Calculated properties

With EAM (force field), we obtain for CoCuAl5 in Cm (-0.5% biaxial strain in the (010) plane) a V/N of 15.1 Å³ per atom.
Calculations on a sheet of AgP2BiS6 (on the lattice of AgP2BiSe6) with PW91 (remark: doubtful: a control may not isolate what it is meant to, or may not be quite as described) yield a computed Eg of 2.11 eV.
With DFT-LDA, we obtain for cubic LaAlO3 in Pm-3m an effective mass of electrons of 0.51 mₑ.
With SCAN, we obtain for Mg₄GeSiO₈ in #216 a hole eff. mass (directional harmonic avg.) of 2.086 mₑ.
With DFT (PBEsol), we obtain for B2 MnPd (remark: not the ground state) a V/N of 14.5 Å³ per atom. When MnPd (Pm-3m) is measured, the volume is 15.63 Å³/atom (diffraction).
Calculations on ScInAlGaN₄ in #74 (biaxially strained by -1.6% in the (010) plane) with DFT (PBEsol) yield a longest In bond length in the first coordination shell of 2.292 Å and a strain perpendicular to the (010) plane of 0.940 %.
Calculations on LaYO₃ in #156 with revPBE yield a computed minimum direct energy gap of 4.465 eV.
Calculations on AlVC₂ in #156 with DFT (PBEsol) yield a density of states N(E) averaged over approximately EF ± 0.2 eV of 0.271 states/eV per atom.
With PBE+U, we obtain for RbMnMo₂O₈ in #12 a unit-cell parameter a of 9.967 Å, a b lattice parameter of 5.764 Å, a c of 7.850 Å and an interaxial angle β in the conventional cell of 92.20 °.
Calculations on MnVAsSb in #156 with DFT (PBEsol) yield a V/N of 17.0 Å³ per atom.
Calculations on CrO2 in Pnma (no spin) with DFT (PBEsol) yield a computed Eg of 0.00 eV.
With PET-OMat-S (machine-learned potential), we obtain for Si₂N₂O in #36 (ε_biax = -3% in the (001) plane, all other strains zero) a strain energy of 20.19 meV atom⁻¹ and a half-trace of the in-plane stress tensor (compression negative) of -8.474 GPa.